Within r2SCAN, tetragonal barium rhodium antimonide (BaRh<sub>2</sub>Sb<sub>2</sub>) (space group I4/mmm) is found to have a shear modulus G of 25 GPa and a modulus of elasticity of 67 GPa.
stranskiite (As<sub>2</sub>CuO<sub>8</sub>Zn<sub>2</sub>) was studied in PBE, where its average volume per atom equals 12.7 Å^3/atom. Experimentally, it has a volume of 12.06 Å³/atom (diffraction).
hexagonal BCr<sub>3</sub>Nb<sub>3</sub>P<sub>2</sub> (space group P-62m) was studied in r2SCAN, where its D<sub>calc</sub> equals 7.41 g/cc, its energy above the lowest-energy combination of other phases equals 57 meV/atom, its cohesive energy per atom equals 5.39 eV per atom and its N(E<sub>F</sub>) equals 0.22 per eV per atom.
Within r2SCAN, Na2NiO2 (space group Cmc21) is found to have a D<sub>calc</sub> of 3.90 g/cc, an energy above the lowest-energy combination of other phases of -54 meV/atom and a cohesive energy per atom of 3.88 eV per atom.
orthorhombic strontium tantalum oxide (SrTa<sub>2</sub>O<sub>6</sub>) (space group Cmcm) was studied in HSE06, where its theoretical minimum direct energy gap equals 3.96 eV. Experimentally, SrTa2O6 (orthorhombic, Pnma) has a band gap of 4.4 eV.
hexagonal Li-Ce-Sn compound LiCeSn (space group P6<sub>3</sub>mc) was studied in r2SCAN, where its formation energy per atom equals -0.71 eV per atom.
Within r²SCAN+U, with Eu²⁺ and U = 5 eV, monoclinic europium beryllium aluminum oxide (EuBe<sub>3</sub>Al<sub>2</sub>O<sub>7</sub>) (space group Cm) is found to have a band gap calculated using r²SCAN+U with explicit 4f electrons of 3.94 eV.
Within HSE06, NbCs2HO3 (space group I4mm, No. 107) is found to have a theoretical band-gap energy of 2.55 eV.
a (0001)-oriented hexagonal Li-Ir compound LiIr surface (space group P-6m2) was studied in PBE, where its workfunction equals 2.08 eV.
Within LDA, cubic Co-Ni-Be compound CoNiBe<sub>2</sub> (space group Fm-3m) is found to have an average volume per atom of 8.2 Å^3/atom.
monoclinic iron cobalt phosphide (Fe<sub>3</sub>CoP<sub>2</sub>) (space group P2<sub>1</sub>/m) was studied in r2SCAN, where its net magnetic moment μ equals 0.87 μB/atom.
Within PBE, tetragonal uranium iridium germanide (UIrGe<sub>3</sub>) (space group I4mm) is found to have a net magnetic moment μ of 0.00 μB/atom.